With HSE06, we obtain for ordered Ge0.875Si0.125 [Cm] a computed band gap of 0.9 eV.

Calculations on SnGe6Si [P3m1] with mBEEF yield a computed band gap of 0.0 eV.

Calculations on TlAsF6 [R-3] with QSGW yield a computed band gap of 9.7 eV.

Calculations on zircon-type LuPO4 [I41/amd] (at 8 GPa) with r2SCAN yield a computed band gap of 7.2 eV. Experiment gives LuPO4 (I41/amd) at ambient pressure a band gap of 8.3 eV.

Calculations on AuAlTe2 [I-42d] (in the AuGaTe2 lattice) with Hartree-Fock yield a computed band gap of 6.9 eV.

With HSE06, we obtain for AuLaO2 [P63/mmc] a computed band gap of 1.3 eV.

With revTPSS, we obtain for ordered YSc0.5In0.5N2 [Pmm2] a computed band gap of 0.8 eV.

With LC-ωPBE, we obtain for In6NP2As3 [P3m1] (biaxially strained by +2% in the (0001) plane, cell otherwise fixed) a computed band gap of 3.9 eV.

With HSE06, we obtain for Na2BaSrAs2 [P-4m2] a computed band gap of 1.5 eV.

With r2SCAN, we obtain for MgRuCoSi [F-43m] (in the MgRuRhSi lattice) a computed band gap of 0.0 eV.

With r²SCAN+D3(BJ)-ATM, we obtain for KF2 [R-3m] a computed band gap of 1.9 eV.

Calculations on BSe [R-3m] (pressure: 1.5 GPa) with rev-vdW-DF2 yield a computed band gap of 1.6 eV.

With HISS, we obtain for ZrPt2SSe5 [Cm] a computed band gap of 1.3 eV.

Calculations on Sc3BSn [Pm-3m] with r2SCAN yield a computed band gap of 0.0 eV.

With LAK, we obtain for Mg2LaCu [F-43m] a computed band gap of 0.0 eV.

Calculations on NaLiMgS2 [I-4m2] with r2SCAN yield a computed band gap of 3.2 eV.

With M06, we obtain for Ga2Al2B2Sb3P3 [C2] a computed band gap of 1.7 eV.

With optB88-vdW, we obtain for ZnTaPt2 [Pmm2] a computed band gap of 0.0 eV.

With TPSSh, we obtain for ordered In0.8Al0.2P0.8As0.2 [Imm2] a computed band gap of 1.4 eV.

Calculations on B20 RuGe [P213] with evGW@r²SCAN (remark: doubtful) yield a computed band gap of 0.3 eV. Measurements on RuGe (P213) find a band gap of 0.15 eV (B20 cubic, ceramic, electrical resistivity).

Calculations on β-Al2TiO5 with vdW-DF-cx yield a computed band gap of 3.1 eV.

Calculations on Zn3GaAlS6 [R3m] with HSE06+D3(BJ) yield a computed band gap of 0.8 eV.

With PBEsol, we obtain for Ta5Pt [C2/m] (-0.75% biaxial strain parallel to (100)) a computed band gap of 0.0 eV.

With HSE06, we obtain for TiAg5 [P4/mmm] (in the HfAg5 lattice) a computed band gap of 0.0 eV.